Calculated properties

According to HSE06, a rhombohedral Ru$_3$PtAl$_4$(11$\bar{2}$0) slab (#166) (10.5 Å thick film) (remark: doubtful: it includes the strain energy of another functional's geometry) has an E$_{surf}$ of 2.51 J/m2.
At the r2SCAN level, trigonal RaIrPtO$_6$ (#149) shows an atomic volume of 16.0 Å³ per atom.
At the r2SCAN level, a Sb atom occupying a Ta lattice site (site 1 of 3) in hexagonal Ta$_2$S$_3$ (#182) (site fraction 1/24) shows a density of states within about 0.4 eV of the Fermi energy of 0.417 states/eV per atom.
At the HSE03+SOC level, rhombohedral CaTaN$_2$ (#166) shows a calculated energy band gap of 0.00 eV.
According to PBEsol, a neutral Al vacancy (site 3 of 3) in orthorhombic TiCo$_6$Al$_5$ (#65) (36-atom host supercell, chemical potentials taken from the elemental phases) has a formation energy E$_f$ of 3.01 eV.
According to r2SCAN+D3(BJ)-ATM, Ga substituting for Ge in Ca2GeS4 (Ama2) (1 in 4) has a calculated maximum bandgap in the neighbourhood of the Fermi energy of 2.976 eV and a calculated E$_{gap}$ (HOMO-LUMO) of 0.000 eV.
According to PET-OMat-S (machine-learned potential), trigonal Ru$_2$Co$_3$Ni$_5$ (#156) has a bulk modulus of 213 GPa.
According to LDA, a tetragonal Co$_3$Pd(100) slab (#139) (7.2 Å thick film) has a calculated energy band gap of 0.00 eV.
At the PET-OMat-S (machine-learned potential) level, a Mo atom occupying a Ti lattice site in D019 Ti$_3$In (#194) (site fraction 1/18) shows a substitution energy of 0.23 eV.
At the PET-OMat-S (machine-learned potential) level, a neutral Co vacancy (next to 3 Ag, 6 Co and 3 Cu) in rhombohedral Co$_2$Ag$_2$Cu (#160) (35-atom host supercell, chemical potentials taken from the elemental phases) shows a formation energy E$_f$ of 0.66 eV.
At the PBEsol level, the (10-10) surface of HfAu2Al (P63/mmc) (11.4 Å film) (remark: doubtful) shows a density of states within about 0.2 eV of the Fermi energy of 0.502 states/eV per atom.
At the HSE06 level, tetragonal Y$_2$O$_2$Se (#139) shows an atomic volume of 17.6 Å³ per atom.
According to r2SCAN, a neutral C-on-N antisite in Nb3CN2 (Immm) (30-atom cell, from the pure elements) has a formation energy E$_f$ of 0.87 eV.
At the PBEsol level, a tetragonal Fe$_2$Al(100) slab (#139) (5.7 Å thick film) shows a density of states within about 0.2 eV of the Fermi energy of 0.755 states/eV per atom, an electron spin polarization in an energy window around E$_F$ of -33.67 % and a largest atomic spin magnetic moment of 2.642 μ_B.
According to PBE0+SOC, rutile SnO$_2$ has a calculated maximum bandgap in the neighbourhood of the Fermi energy of 3.670 eV and a calculated E$_{gap}$ (HOMO-LUMO) of 3.670 eV. As measured, SnO2 (P42/mnm) has a band gap of 3.8 eV (rutile, powder, UV-vis-NIR diffuse reflectance).
According to rSCAN, an orthorhombic Ca$_2$CdAsSb(100) slab (#36) (8.8 Å thick film) has an electron affinity χ of 3.04 eV.